layered LiNiO2 (space group R-3m), -0.8% biaxial strain in the (0001) plane | PBEsol | net magnetization: 0.25 Bohr magnetons per atom
orthorhombic Nb2Cr2BaO9 (space group Cmc21, orthorhombic) | PBE+U | net magnetization: 0.43 Bohr magnetons per atom
Nb3IrCo4B2 (space group P4/mbm) | PBE | net magnetization: 0.00 Bohr magnetons per atom
Fe5B2P (space group I4/mcm) | PBEsol | net magnetization: 0.96 Bohr magnetons per atom; vs observed: saturation moment per atom = 1.08 μB (tetragonal, extrapolated to 0 K)
orthorhombic CrCl2 (space group Pnn2, orthorhombic), under biaxial strain of -2.4% in the (001) plane | PBE | net magnetization: 0.00 Bohr magnetons per atom
rhombohedral MoWCrC2 (space group R3m, rhombohedral), lattice fixed to that of TiWMoC2 | PBE | net magnetization: 0.13 Bohr magnetons per atom
CoZn5O6 (space group P3m1) | HSEsol | net magnetization: 0.25 Bohr magnetons per atom
rhombohedral Co3Th (space group R-3m, rhombohedral), under biaxial strain of +1% in the (0001) plane | r2SCAN | net magnetization: 0.70 Bohr magnetons per atom
orthorhombic NbV2TiO8 (space group Cmmm, orthorhombic), under biaxial strain of -1.5% in the (001) plane, other dimensions fixed | PBEsol | net magnetization: 0.25 Bohr magnetons per atom
tetragonal Mn7CuC2 (space group P4/mmm, tetragonal) | LDA (remark: doubtful) | net magnetization: 0.26 Bohr magnetons per atom
VHfSe2Te2, 2D sheet | LDA | net magnetization: 0.22 Bohr magnetons per atom
CoPd2Ni (space group P2/m) | PBEsol | net magnetization: 0.81 Bohr magnetons per atom
orthorhombic MnRb2Te2 (space group Ibam, orthorhombic), under biaxial strain of -2.25% in the (001) plane | PBEsol+U | net magnetization: 1.00 Bohr magnetons per atom
cubic RhFe3N (space group Pm-3m, cubic) | LDA (remark: doubtful) | net magnetization: 1.07 Bohr magnetons per atom; vs observed: saturation moment per atom = 1.66 μB (powder, saturation magnetisation)
cubic NiMnVSi (space group F-43m, cubic), at 16 GPa | LDA | net magnetization: 0.00 Bohr magnetons per atom
tetragonal FeTiLa2O6 (space group P4/mmm, tetragonal) | revPBE | net magnetization: 0.18 Bohr magnetons per atom
tetragonal Cu2Ni2N (space group P4/mmm, tetragonal), [110] axis strained uniaxially by -0.8% | PBEsol | net magnetization: 0.06 Bohr magnetons per atom
tetragonal Al2GaMn2Ge (space group P4mm, tetragonal), under biaxial strain of +1.6% in the (001) plane | LDA | net magnetization: 0.67 Bohr magnetons per atom
orthorhombic NiPtCo2 (space group Cmmm, orthorhombic), [001] axis strained uniaxially by -0.75% | PBEsol | net magnetization: 1.11 Bohr magnetons per atom
Zr5Ni3B (space group P63/mcm) | PBE | net magnetization: 0.00 Bohr magnetons per atom
MgCrPBr (space group Pmm2), +4.5% shear strain between [010] and [001] | HSE06 | net magnetization: 1.00 Bohr magnetons per atom
trigonal V2Tl4O7 (space group P-3m1, trigonal) | PBE+U | net magnetization: 0.00 Bohr magnetons per atom
tetragonal Fe4GdB4 (space group P42/n, tetragonal) | PBE+U | net magnetization: 0.68 Bohr magnetons per atom
tetragonal Mn2SrBa2O7 (space group I4/mmm, tetragonal) | r2SCAN | net magnetization: 0.51 Bohr magnetons per atom